Simulation summary

| Compound | Space group | Case | measured | Theory | Remark | Result |
|---|---|---|---|---|---|---|
| AsMoPTa | Imm2 | - | - | DFT-r2SCAN | - | density ρ 10.00 g/cm^3; avg. NN distance r_NN 2.505 Å; lattice parameter a 3.308 Å; cell length b 3.372 Å; lattice constant c 11.39 Å; average nearest-neighbor distance at the 6-coordinate Mo site 2.524 Å |
| KRb2S4W | I-42m | - | - | DFT-r2SCAN | - | E_form -1.14 eV atom⁻¹ |
| hexagonal Al2O4Sr | P6322 | - | Al2O4Sr (P21): formation enthalpy -2325 kJ/mol (298 K, Barin's thermochemical tables) | DFT-HSE06 | - | E_form -3.12 eV atom⁻¹ |
| O2Te | P212121 | - | O2Te (P41212): Young's modulus 45 GPa, Poisson's ratio 0.33, transverse speed of sound 0.617 km/s (slow shear wave); O2Te (paratellurite, P41212): shear modulus 19 GPa (298 K, isotropic average); O2Te (tetragonal, P41212): longitudinal speed of sound 3.512 km/s (298 K, Hill average from single-crystal constants, ultrasonic pulse) | DFT-r2SCAN | - | Hill-averaged shear modulus G_H 29.70 GPa; Hill-averaged Young's modulus 65.92 GPa; ν_H 0.110; longitudinal acoustic velocity (polycrystalline average) 3.467 km s⁻¹; v_t (polycrystal) 2.296 km s⁻¹ |
| AgCuO | Cmcm | - | - | PET-OMat-S (machine-learned potential) | - | volume 14.1 A^3/atom |
| C6LaRh3Y2 | C2 | - | - | DFT-PBEsol | doubtful: it relaxed to a cell whose proportions differ from the given one's by over 8% | longitudinal acoustic velocity (polycrystalline average) 6.014 km s⁻¹; v_t (polycrystal) 3.215 km s⁻¹; Θ_D (elastic) 448.4 K |
| AgBr4Cs5 | I4/mmm | - | - | r2SCAN-L | - | volume 49.0 A^3/atom |
| Ga3Ru2 | I4/mmm | ε_[100] = -0.75%, uniaxial | - | DFT-PBEsol | - | lowest optical phonon frequency at Γ (imaginary shown as negative) 111.0 cm-1 |
| pyrite-type O2Sn | Pa-3 | +1.5% shear deformation between [110] and [001] | unstrained O2Sn (rutile, P42/mnm): highest zone-centre phonon 779.2 cm⁻¹ (powder, Raman) | DFT-PBEsol | without LO-TO splitting | maximum zone-center phonon frequency (no LO-TO splitting) 631 cm-1 |
| C3SiTa2Zr2 | Imm2 | - | - | r2SCAN+SOC | - | near-Fermi-level density of states (DOS, window half-width ≈ 0.2 eV) 0.269 states/eV per atom |
| Bi2CaO6 | P-31m | (0001) in-plane biaxial strain of +0.5% | - | MGGAC | - | computed direct band gap 2.351 eV |
| Li3Ti3Ir3SnSi2 | Imm2 | +2.25% biaxial strain in the (100) plane | - | DFT-r2SCAN | - | volume 14.4 A^3/atom |